First-principles data

Calculations on brownmillerite Fe<sub>2</sub>Ca<sub>2</sub>O<sub>5</sub> with r²SCAN0 yield a shear modulus of a randomly oriented polycrystal of 67.4 GPa, an isotropic Young's modulus of 175 GPa, an effective isotropic Poisson ratio of 0.301, an elastic stiffness constant C<sub>11</sub> of 231 GPa, an elastic stiffness constant C<sub>12</sub> of 99.8 GPa and an elastic stiffness constant C<sub>13</sub> of 97.5 GPa.
Calculations on half-Heusler SnPtTi with HSEsol yield a theoretical energy band gap of 1.4 eV.
Calculations on orthorhombic SiS<sub>2</sub> with optB88-vdW yield a volume per atom of 24 Å³ per atom. As measured, it has a volume of 24.96 Å³/atom (diffraction).
With GGA-PBEsol, we obtain for triclinic WCuO<sub>4</sub> a spin moment at the Cu site of 0.54 μB. As measured, it has an ordered moment of 0.67 μB (for Cu).
Calculations on spessartine (Al<sub>2</sub>Mn<sub>3</sub>Si<sub>3</sub>O<sub>12</sub>) with PBE0 yield a spin moment at the Mn site of 4.36 μB.
Calculations on V5Ge3 [I4/mcm] with RPBE yield a lattice parameter a of 9.643 Å and a c of 4.882 Å. Experimentally, V5Ge3 (I4/mcm) has a = 9.55, c = 4.83 Å (W5Si3 type).
Calculations on Sn<sub>7</sub>Ru<sub>3</sub> [Im-3m] with r²SCAN+rVV10 yield a ΔH<sub>f</sub> of -0.2 eV per atom.
With BLYP, we obtain for CdEuGeSe<sub>4</sub> [Ama2] a volume per atom of 30 Å³ per atom.
With B3LYP, we obtain for TiCu<sub>2</sub>Rb<sub>2</sub>S<sub>4</sub> [P4<sub>2</sub>/mcm] a theoretical energy band gap of 3.0 eV. When TiCu2Rb2S4 (P42/mcm) is measured, the band gap is 2.19 eV (optical absorption).
With r²SCANh, we obtain for Nb<sub>2</sub>NiO<sub>6</sub> [Pbcn] a theoretical smallest direct gap of 3.91 eV. In the lab, Nb2NiO6 (Pbcn) shows a band gap of 2.2 eV (columbite-type orthorhombic).
With optB88-vdW, we obtain for NiTa2O6 [P42/mnm] a volume per atom of 11 Å³ per atom. In experiments on NiTa2O6 (P42/mnm), the volume is 11.33 Å³/atom (diffraction).
Calculations on FeSO<sub>4</sub> [Pnma] with MS2 (remark: in its own antiferromagnetic order) yield a magnetic moment per atom of 0.0 μ_B/atom.
With r²SCAN, we obtain for Fe<sub>2</sub>BP<sub>3</sub>O<sub>12</sub> [P6<sub>3</sub>/m] a volume per atom of 12 Å³ per atom. Measurements on it find a volume of 11.52 Å³/atom (293 K, diffraction).
Calculations on SnZrS<sub>3</sub> [Pnma] with revPBE+D3 (remark: without LO-TO splitting) yield an ω<sub>max</sub>(Γ) of 343 1/cm. When it is measured, the highest zone-centre phonon is 331.5 cm⁻¹ (single crystal, 5 K, Raman).
With optB88-vdW, we obtain for CoPS<sub>3</sub> [C2/m] a longitudinal acoustic velocity (v<sub>L</sub>) of 4.62 km s⁻¹, a shear wave velocity of 2.56 km s⁻¹ and a θ<sub>Debye</sub> of 274 K.
Calculations on NaCl-type LaSb with rev-vdW-DF2 yield a lattice parameter a of 6.506 Å. Measurements on LaSb (Fm-3m) find a = 6.49 Å (powder, X-ray diffraction).